Formula, Symmetry, Case, measured, Functional, Volume [Å³/atom]
B₂RuW₂, Cmmm, -, -, DFT-r2SCAN, 11.1
Pd₂Rh₂V, Cmcm, -, -, DFT-r2SCAN, 14.0
GaH₂InSr, P3m1, -, -, DFT-r2SCAN, 17.7
Y3BiSe6, P21/m, -, -, r²SCAN+rVV10, 25.2
ZnZr₂, I4/mmm, -, -, DFT-r2SCAN, 20.4
OsRe, Pmma, no spin, -, DFT-r2SCAN, 14.3
Tl4CaO3, R3m, -, -, r²SCAN+rVV10, 20.3
Cr3O4, P-1, -, -, DFT-HSE06, 10.8
BeFe₂Ni₃, P4/mmm, -, -, DFT-r2SCAN, 10.3
FeS, I-4m2, -, "FeS (P-62c): volume = 15.08 Å³/atom (294 K, diffraction)", r²SCAN+rVV10, 18.5
F₆HgMg₂, R3, -, -, DFT-HSE06, 14.1
BaCs₂O₇P₂, R3̄m, -, "BaCs2O7P2 (P21/c): volume = 18.54 Å³/atom (296 K, diffraction)", DFT-HSE06, 19.9
AgAuTe₂, I4̄2d, -, -, r²SCAN+rVV10, 23.8
CsF₄Tl₃, Cm, -, -, DFT-r2SCAN, 24.0
C2H3N2Br2, P-1, -, -, r²SCAN+D4, 15.2
F₈GeSc₂, Cmm2, -, -, r²SCAN+rVV10, 16.0
SrBrCl, Pnma, -, -, DFT-PBE, 28.3
Ti2VB6, P6/mmm, -, -, DFT-PBE, 8.3
BIrP₄Si₃, P1, -, -, DFT-PBE, 15.8
Pt5SnSi, P4/mmm, -, -, DFT-r2SCAN, 15.9
CSe₂Ta₂, P3m1, -, -, r²SCAN+rVV10, 17.2
magnesium fluosilicate (MgSiF₆), P312, -, -, DFT-HSE06, 16.4
Cs₂P₂Si, Ibam, -, volume = 32.66 Å³/atom (diffraction), HSEsol, 32.1
barium titanium selenide (BaTiSe₃), Pna2₁, -, -, DFT-r2SCAN, 26.4
Ba₂LaNbO₆, I4/m, -, "Ba2LaNbO6 (C2/m): volume = 15.61 Å³/atom (300 K, diffraction)", DFT-HSE06, 16.0
GaLiMg₆O₈, P4/mmm, -, -, DFT-HSE06, 9.2
CuF₆Ga, R3̄, -, -, DFT-PBE, 12.1
Pd₂Y, Imma, -, -, DFT-PBE, 20.2
GeHfO₆Sr₂, I4/m, -, -, r²SCANh, 12.2
Cl₆Cs₂SbTl, C2/m, -, -, r²SCAN+rVV10, 34.5
Cs₂NbPb₂Sn₃, Cmcm, -, -, DFT-r2SCAN, 44.8
double perovskite Ba₂MoO₆Zn, -, -, -, DFT-r2SCAN, 13.3